[GGA-PBE] AlBi₃O₆ [#146]: cell volume per atom = 15 Å³/atom
[GGA-PBE] GaLi₄Ni₅ [#83]: cell volume per atom = 11 Å³/atom
[PET-OMat-S+D3(BJ) (machine-learned potential)] trigonal Te [P3121], +3% biaxial strain in the (0001) plane: cell volume per atom = 33 Å³/atom; vs measured: unstrained Te (P3121): volume 33.99 Å³/atom (diffraction)
[r²SCAN] C₄Nb₃Ta [#12]: cell volume per atom = 11 Å³/atom
[MACE-MPA-0 (machine-learned potential)] nickel dioxide (NiO₂) [#227]: cell volume per atom = 10 Å³/atom
[PBE+D2] As₄Si₃ [#176]: cell volume per atom = 25 Å³/atom
[LDA] Pb4Zn4S7Se [Cm]: cell volume per atom = 23 Å³/atom
[SevenNet-0 (machine-learned potential)] MoN₂O₂Y₂ [#187], external pressure of 2.5 GPa: cell volume per atom = 15 Å³/atom